formula & space group & case & measured & method & remark & result \\
\hline
silver antimony disulfide & P$\bar{1}$, no. 2 & Cd$_{Ag}$ defect (2-fold site), 1 out of 8 & undoped AgSbS2 (phase not stated): band gap 1.73 eV & hybrid DFT (HSE06) & - & theoretical widest gap near the Fermi level 1.775 eV; theoretical gap between filled and empty levels 0.000 eV \\
tetragonal antiperovskite Li$_2$HOCl & - & V$_{H}^{0}$ defect, 40-atom supercell & - & mTASK & - & theoretical widest gap near the Fermi level 5.022 eV; theoretical gap between filled and empty levels 3.817 eV \\
HfSn$_2$S$_5$Se & Cm, no. 8 & - & - & PET-MAD-S 1.6+D3(BJ) (machine-learned potential) & - & shear modulus (Hill average) 21.21 GPa; Young's modulus (Hill average) 53.16 GPa; highest zone-centre vibration of the computed cell 334.1 cm⁻¹; energy of mixing from Hf3S5Se and Sn3S5Se in the Cm structure 16.21 meV/atom; Poisson's ratio (Hill average) 0.253 \\
Hf$_3$ZrSb$_2$As$_2$ & P3m1, no. 156 & Sb$_{As}^{0}$ defect (next to 6 Hf), 32-atom supercell & - & DFT (PBEsol) & - & density of states within about 0.4 eV of the Fermi level 0.287 states/eV per atom \\
V2CoAl & I4/mmm & neutral Al vacancy, 32-atom cell & - & DFT (PBEsol) & - & mean outward shift of the defect site's first shell of neighbours -0.100 Å; largest shift of a host atom 0.186 Å \\
K2NiF6 & Fm-3m & (110) surface, 5.7 Å film & - & HISS & doubtful: it includes the strain energy of another functional's geometry & surface energy 0.18 J/m² \\
Ba$_2$Pt$_4$Cu$_5$Au intermetallic & Cmmm, no. 65 & - & - & PET-OMAD-S (machine-learned potential) & - & transverse speed of sound in a polycrystal 1.857 km/s; elastic Debye temperature 237.0 K \\
Fe2PtPd & P4/mmm & (110) surface, 3.8 Å film & - & PBEsol+SOC & - & largest spin moment on one atom 3.039 μB; largest orbital moment on one atom, in size 0.092 μB \\
scandium copper selenide ScCuSe$_2$ & C2/m, no. 12 & - & - & HSE12s & - & theoretical band gap 1.77 eV \\
Gd2Mo3O12 & P-421m & N substituting for O (site 3 of 4), 1 in 24 & - & DFT (PBEsol) & - & net spin moment of the cell 29 μB; largest spin moment on one atom 6.861 μB \\
Ta$_3$Mo$_{13}$ intermetallic & Amm2, no. 38 & Sc$_{Ta}$ defect (site 1 of 2), 1 out of 6 & - & DFT (r2SCAN) & doubtful & substitution energy 0.92 eV \\
nickel zinc carbide Ni$_6$Zn$_2$C & Fm$\bar{3}$m, no. 225 & (111)-oriented surface, 4.2-Å-thick slab & - & r2SCAN+rVV10 & - & density of states within about 0.2 eV of the Fermi level 0.786 states/eV per atom \\
copper arsenide Cu$_8$As & I4/mmm, no. 139 & (100)-oriented surface, 7.7-Å-thick slab & - & DFT (r2SCAN) & - & mean distance to the nearest neighbour 2.444 Å; distance between the film's outermost nuclei 6.215 Å; shortest distance between two atoms 2.395 Å \\
Au$_2$Cu intermetallic & I4/mmm, no. 139 & Hg$_{Au}$ defect, 1 out of 18 & - & AM05 & doubtful: it includes the strain energy of another functional's geometry & substitution energy -0.39 eV \\
Rb$_2$AsOF$_5$ & I4mm, no. 107 & - & - & DFT (r2SCAN) & - & mean electron mass 0.83 electron masses \\
α-Ti & P63/mmc & Ni substituting for Ti, 1 in 36 & - & PET-OMat-S (machine-learned potential) & - & substitution energy -0.06 eV \\
Ti3MoCo2Si3 & Amm2 & (010) surface, 5.4 Å film & - & DFT (PBEsol) & - & work function 4.08 eV \\
pentacopper silicide & P$\bar{6}$2m, no. 189 & V$_{Cu}^{0}$ defect (next to 9 Cu and 3 Si), 36-atom supercell & - & HISS & - & density of states within about 0.4 eV of the Fermi level 0.242 states/eV per atom \\
barium magnesium germanide BaMgGe & P4/nmm, no. 129 & - & volume 28.42 Å³/atom (diffraction) & HSE12 & - & volume 28.8 Å³ per atom \\
CuMn5S8 & I-4m2 & Al substituting for Mn (4-fold site), 1 in 10 & - & DFT (PBEsol) & - & density of states within about 0.4 eV of the Fermi level 0.600 states/eV per atom; spin polarisation near the Fermi level -53.69 %; net spin moment of the cell 12.22 μB; largest spin moment on one atom 3.418 μB \\
InGaSTe & P-3m1 & - & - & HSE06+D3 & - & theoretical band gap 0.58 eV \\
mercury thallium tin iodide HgTl$_2$SnI$_4$ & C2/m, no. 12 & (010)-oriented surface, 9.3-Å-thick slab & - & hybrid DFT (HSE06) & - & ionization potential 5.90 eV \\
BaAg2Bi2 & P-1 & In substituting for Ag (6-fold site), 1 in 12 & - & DFT (PBEsol) & - & density of states within about 0.4 eV of the Fermi level 0.262 states/eV per atom \\
Sc$_4$ZrCu$_5$ intermetallic & P4/mmm, no. 123 & V$_{Zr}^{0}$ defect, relative to the pure elements, supercell of 40 atoms & - & DFT (PBEsol) & - & defect formation energy 2.11 eV \\
indium gallium phosphide InGaP$_2$ & P1, no. 1 & Si$_{Ga}$ defect (site 2 of 2), 1 out of 8 & - & DFT (r2SCAN) & - & lattice constant a 4.050 Å; lattice constant b 6.904 Å; lattice constant c 6.933 Å; mean distance from the doped site to its 4 nearest neighbours 2.297 Å; change in volume per atom -0.154 % \\
calcium platinum arsenide CaPtAs & Pmc2$_1$, no. 26 & Sc$_{Ca}$ defect (next to 4 As and 6 Pt), 1 out of 8 & - & DFT (r2SCAN) & - & lattice constant a 4.319 Å; lattice constant b 8.633 Å; lattice constant c 6.714 Å; mean distance from the doped site to its 10 nearest neighbours 2.988 Å; change in volume per atom -2.094 % \\
Ta$_6$CrRu intermetallic & I4/mmm, no. 139 & (100)-oriented surface, 11.2-Å-thick slab & - & hybrid DFT (HSE06) & doubtful: it includes the strain energy of another functional's geometry & surface energy 3.03 J/m² \\
alpha-BiSeO$_3$Cl & - & V$_{O}^{0}$ defect (site 3 of 3), relative to the pure elements, supercell of 24 atoms & - & hybrid DFT (HSE06) & - & defect formation energy 2.43 eV \\
niobium palladium telluride NbPdTe$_2$ & P2$_1$/c, no. 14 & - & - & rVV10 & without LO-TO splitting & top optical phonon 219 cm⁻¹ \\
calcium manganese iron germanide CaMnFeGe$_2$ & I$\bar{4}$m2, no. 119 & (100)-oriented surface, 5.8-Å-thick slab & - & hybrid DFT (HSE06) & - & net moment 1.15 μB per atom \\
Sr2BiI & R-3m & - & - & DFT (r2SCAN) & - & energy of formation -1.54 eV per atom \\
barium aluminum sulfide & P4/nbm, no. 125 & V$_{Al}^{0}$ defect (site 1 of 2), relative to the pure elements, supercell of 28 atoms & - & DFT (r2SCAN) & - & defect formation energy 6.18 eV \\